First-principles data

formula & space group & case & theory & remark & result & experimental value \\
\hline
Pb₄S₃Se & #6 & - & PBEsol & - & mean distance from the Pb site to its 4 nearest neighbours 2.965 Å & - \\
TiRuO4 & Pmn21 & -1.5% uniaxial strain along [001] & PBEsol & - & lattice constant a 3.016 Å; lattice constant b 9.156 Å; lattice constant c 4.495 Å; density 5.698 g/cm³; mean distance to the nearest neighbour 1.942 Å; shortest distance from O to its first shell of neighbours 1.907 Å & - \\
CoF2 & P42/mnm & - & PBE & - & volume 12 Å³ per atom & volume 11.68 Å³/atom (diffraction) \\
aluminium phosphide (AlP) & #194 & - & r2SCAN+rVV10 & - & volume 26 Å³ per atom & - \\
Cr2HfZrN4 & Cmmm & -4.5% biaxial strain in the (001) plane & SCAN & - & density of states within about 0.2 eV of the Fermi level 0.298 states/eV per atom; spin polarisation near the Fermi level -0.71 %; largest spin moment on one atom 2.609 μB & - \\
Fe₅Ge₂Hg₃ & #63 & - & PBE & - & formation energy 0.1 eV per atom & - \\
magnesium chromite (MgCr₂O₄) & #141 & +1% biaxial strain in the (001) plane & r2SCAN & - & hole mass (harmonic mean over directions) 2.216 m_e; largest spin moment on one atom 2.837 μB; energy relative to the unstrained cell 1.421 meV/atom; mean in-plane stress, positive in tension 2.310 GPa & unstrained MgCr2O4 (I41/amd): ordered moment 2.08 μB (for Cr, neutron diffraction) \\
HfI₂P₂Sn & #6 & - & optB88-vdW & - & density of states within about 0.2 eV of the Fermi level 0.333 states/eV per atom & - \\
Fe₂GaInO₆ & #164 & spins ferromagnetic & PBEsol & - & formation energy -1.5 eV per atom & - \\
Al₂In₄N₃Sb₃ & #156 & - & PBE & doubtful: it includes the strain energy of another functional's geometry & formation energy 0.2 eV per atom & - \\
hcp copper & - & - & PET-MAD-S 1.6 (machine-learned potential) & without LO-TO splitting & highest zone-center phonon frequency 256 cm⁻¹ & - \\
AgInSeS & I212121 & - & r2SCAN & - & formation energy -0.6 eV per atom & - \\
HfO₇Sr₃Zr & #107 & - & PBEsol & - & hole mass (harmonic mean over directions) 1.367 m_e & - \\
C₂Ge₅Sn₃ & #44 & +3% biaxial strain in the (001) plane, other dimensions held & PBE & doubtful: the k-mesh, or the interpolation on it, may be too coarse & density of states within about 0.2 eV of the Fermi level 0.196 states/eV per atom & - \\
NbS₂Se₂Sn & #156 & - & LDA & doubtful: it includes the strain energy of another functional's geometry & formation energy -0.6 eV per atom & - \\
Ga2B4N3P3 & Amm2 & - & PBE+D3(BJ) & - & volume 14 Å³ per atom & - \\
BaHfO₆SrTi & #129 & -1.5% biaxial strain in the (001) plane & PBEsol & - & energy relative to the unstrained cell 7.879 meV/atom; mean in-plane stress, positive in tension -6.310 GPa & - \\
HfS₃SeSn & #8 & -1% biaxial strain in the (001) plane & rev-vdW-DF2 & - & volume 23 Å³ per atom & - \\
luzonite-type In3GaAs4 & P-43m & -4.5% uniaxial strain along [110] & LDA & - & energy relative to the unstrained cell 13.98 meV/atom; uniaxial stress, positive in tension -3.962 GPa & - \\
AlGaO₃ & #8 & +0.75% biaxial strain in the (001) plane & mBJ & - & theoretical smallest direct gap 5.330 eV & AlGaO3 (alloy, R-3c): band gap 6.45 eV (film, XPS energy-loss onset) \\
epsilon-triiron nitride & - & -1% biaxial strain in the (11-20) plane & PBEsol & - & strain normal to the (11-20) plane 0.945 % & - \\
Ag₃Au₇Bi₃Sn₂ & #156 & at 3 GPa & TPSS & - & density of states within about 0.4 eV of the Fermi level 0.345 states/eV per atom & - \\
hexagonal nickel(II) telluride & - & +1% biaxial strain in the (0001) plane & MACE-MPA-0 (machine-learned potential) & - & volume 19 Å³ per atom & unstrained NiTe (P63/mmc): volume 18.15 Å³/atom (diffraction) \\
BiSb3SeTe5 & R3m & - & PBE+D3(BJ) & - & volume 31 Å³ per atom & - \\
GaAlAsSb & P3m1 & -1.5% biaxial strain in the (0001) plane & PBE & - & energy relative to the unstrained cell 4.789 meV/atom; mean in-plane stress, positive in tension -1.885 GPa & - \\
AsPTa₂ & #44 & -0.5% biaxial strain in the (001) plane & PET-OMat-S (machine-learned potential) & - & energy relative to the unstrained cell 0.870 meV/atom; mean in-plane stress, positive in tension -1.714 GPa & - \\
cubic BZO & #221 & +4.5% biaxial strain in the (001) plane & GW (G0W0 from PBE) & - & theoretical band gap 4.1 eV & unstrained BaZrO3 (cubic perovskite, Pm-3m): band gap 5.3 eV \\
Al₂AsP & #156 & at 0.5 GPa & GW (G0W0 from PBEsol) & - & theoretical smallest direct gap 2.549 eV & - \\
BeMg₃O₄ & #121 & - & WC & - & volume 11 Å³ per atom & - \\
Hf & Im-3m & at 2 GPa & BLYP & - & volume 22 Å³ per atom & Hf (P63/mmc) at ambient pressure: volume 22.38 Å³/atom (diffraction) \\
NbO₅Ta & #65 & - & PBE & doubtful: it includes the strain energy of another functional's geometry & formation energy -2.6 eV per atom & - \\
TiN & Fm-3m & on the lattice of ZrN & MACE-MPA-0 (machine-learned potential) & - & shear modulus (Hill average) 62.16 GPa; Young's modulus (Hill average) 152.4 GPa; elastic constant C11 125.5 GPa; elastic constant C12 76.34 GPa; elastic constant C44 113.5 GPa; Poisson's ratio (Hill average) 0.226 & unstrained TiN (cubic, Fm-3m): shear modulus 192 GPa, Young's modulus 370 GPa, Poisson's ratio 0.19 \\